Calculated properties

Within r²SCANh, RbNaMoO4 (Pna21) is found to have a theoretical least direct gap of 5.94 eV, a density of 3.30 g/cm³ and an energy above competing phases of 30 meV/atom.

FeAlF6 (Fm-3m) was studied in r2SCAN meta-GGA, where its largest atomic moment equals 4.07 μB, its magnetisation equals 0.00 T and its lead of parallel spins over the best other order equals -6 meV per magnetic atom.

Within DFT (PBE), Mg2Ta2Ru3Pt (Pn-3m) is found to have a density of 12.13 g/cm³, a cohesive energy of 6.09 eV/atom and a states at Fermi level of 0.27 per eV per atom.

RbBiSi2O6 (C2) was studied in r2SCAN meta-GGA, where its volume equals 17.1 Å³ per atom.

Within DFT (PBEsol), Si2ON2 (Cmc21) is found to have an energy of formation of -1.73 eV per atom. When it is measured, the formation enthalpy is -887.5 kJ/mol (sinoite, 298.15 K).

Within r²SCAN+U+rVV10, TiMoI2Cl4 (C2) is found to have a density of 3.77 g/cm³ and an energy above competing phases of 40 meV/atom.

Sn2(BF4)ClF2 (C2/m) was studied in r²SCAN+rVV10, where its density equals 4.11 g/cm³, its energy above competing phases equals 31 meV/atom and its cohesive energy equals 4.49 eV/atom.

Within r2SCAN meta-GGA, KFe2As2 (I4/mmm) is found to have a bulk modulus of 36 GPa. As measured, it has a bulk modulus of 40 GPa (tetragonal ThCr2Si2-type, powder, 300 K, high-pressure synchrotron XRD).

GdBi3O4Cl4 (Pmm2) was studied in r²SCAN+D3, where its volume equals 18.3 Å³ per atom.

Within r²SCANh, AcO(N3) (I4/mmm) is found to have an energy of formation of -1.33 eV per atom.

Within r2SCAN meta-GGA, Co2SnSe3S (Cm) is found to have a net moment of 0.00 μB per atom.

Ca2BiH (R-3m) was studied in r2SCAN meta-GGA, where its energy of formation equals -0.64 eV per atom.

Na2AuSb (Cmcm) was studied in HSE06 hybrid DFT, where its theoretical least direct gap equals 0.72 eV.

Ba3(O2)F4 (C2/m) was studied in r²SCAN+rVV10, where its volume equals 18.3 Å³ per atom.

Within r²SCAN+rVV10, Li2SrSb2 (P4/nmm) is found to have an energy of formation of -0.87 eV per atom.

Within a fit to the RPA's screening (on r²SCAN's bands), Sb2SeS2 (Pnma) is found to have an inverse range of the screening of 1.22 Å⁻¹.

Within r2SCAN meta-GGA, SiO2N (Cmc2_1) is found to have a theoretical band gap of 5.63 eV.

Within DFT (PBE), lead thiosilicate (Pb2SiS4) (P2_1) is found to have an energy of formation of -0.61 eV per atom.

Ca3Mg3Sb4 (R3m) was studied in r2SCAN meta-GGA, where its theoretical band gap equals 1.17 eV.

Within r²SCAN+rVV10, TaVO4 (I4_1md) is found to have an energy of formation of -2.99 eV per atom.

Within DFT (PBE), CsCu3O4 (Cmmm) is found to have a volume of 18.7 Å³ per atom.

Within r2SCAN meta-GGA, LaIr2GaSn (P4/nmm) is found to have a volume of 20.3 Å³ per atom.

K3Nb3O6(BO3)2 (P31m) was studied in r2SCAN meta-GGA, where its bulk modulus equals 125 GPa.

Within r²SCAN+rVV10, KNaIrO4 (C2/c) is found to have a net moment of 0.43 μB per atom.